DFT results

CaCu2SiS4 (No. 121) was studied in r²SCAN (remark: doubtful), where its CBM effective mass equals 0.92 m0.
ditungsten boride (No. 140) (-1.5% (110) biaxial strain) was studied in r²SCAN, where its calculated band gap Eg equals 0.00 eV. As measured, unstrained W2B (I4/mcm) has a band gap of 0 eV (a metal, no gap).